Formula	Symmetry	System	Theory	Remark	Result	experiment
zirconium titanium iodide (ZrTiI8)	C2	-	DFT-LDA	doubtful: it includes the strain energy of another functional's geometry	formation energy per atom -1.24 eV per atom	-
spinel Cr2NiO4	Fd-3m	-	DFT (PBEsol)	-	N(E) within ~0.4 eV of E_F 0.510 states/eV per atom; spin polarization near the Fermi level 96.94 %; max. atomic spin moment m_s 2.635 Bohr magnetons	Cr2NiO4 (Fddd): ordered moment = 1.83 μB (for Ni, 2 K, neutron powder diffraction)
B6O	R-3m	uniaxially strained by -4.5% along [0001]	SCAN	-	harmonic mean of the directional hole effective masses 0.474 m_0; E(ε) − E(0) 24.03 meV atom⁻¹; applied uniaxial stress (σ > 0 for tension) -23.56 GPa	-
fcc Y	-	-	DFT-LDA	-	N(E) within ~0.2 eV of E_F 1.450 states/eV per atom; Fermi-surface average of v_F 3.716 10⁵ m/s	-
TiMoN	P3m1	-	PET-OMat-S (machine-learned potential)	-	V/N 12.3 Å³/atom	-
hafnium sulfide (HfS2)	-	sheet	DFT (PBE)	-	min. optical phonon freq. at Γ (imag. as negative) 142.5 cm⁻¹	-
MgZnO2	P3m1	-	r2SCAN meta-GGA	-	C33 180.5 GPa; C44 47.12 GPa; ν (Hill average) 0.348; longitudinal sound speed in the polycrystalline material 6.811 km s⁻¹; transverse sound velocity v_t of the polycrystalline aggregate 3.291 km s⁻¹; Debye temperature Θ_D from the average sound velocity 483.6 K	-
GaAlO3	R32	-3.6% biaxial strain in the (10-10) plane, other dimensions held	r2SCAN meta-GGA	-	calculated E_g (direct) 5.851 eV	GaAlO3 (alloy, R-3c): band gap = 6.45 eV (film, XPS energy-loss onset)
cesium iron sulfide (CsFeS2)	Immm	(001) in-plane biaxial strain of -3%	DFT (PBE)	-	total magnetic moment per atom 0.00 μ_B/atom	-
O6Si2Ti	C2	-	rigid-ion Morse (force field)	-	V/N 14.4 Å³/atom	-
AlAsIn2Sb2	F222	(001) in-plane biaxial strain of -3%	PET-OMat-S (machine-learned potential)	-	V/N 24.3 Å³/atom	-
La-Au-Al compound LaAu3Al7	R-3c	-	r2SCAN meta-GGA	-	N(E) within ~0.4 eV of E_F 0.182 states/eV per atom	-
Mn-Fe-Co-Ni compound MnFeCoNi	Pmm2	(001) in-plane biaxial strain of +0.8%	DFT (PBEsol)	-	unit cell dimension a 2.456 Å; length of lattice vector b 3.502 Å; c-axis length 4.866 Å; theoretical density 9.062 g/cm³; mean nearest-neighbour distance 2.387 Å; shortest center-to-vertex distance in the Co coordination polyhedron 2.399 Å	-
Gd-Ni-Sn compound Gd4Ni2Sn5	C2/m	-	PBE+U	-	formation energy per atom -0.65 eV per atom	-
sodium lanthanum titanium oxide (NaLaTi2O6)	I-42m	2 GPa	DFT (PBEsol)	doubtful	conduction-band effective mass 0.69 m_0	-
double perovskite CrMoO6Sr2	Fm-3m	-	LAK	doubtful	total magnetic moment per atom 0.20 μ_B/atom	-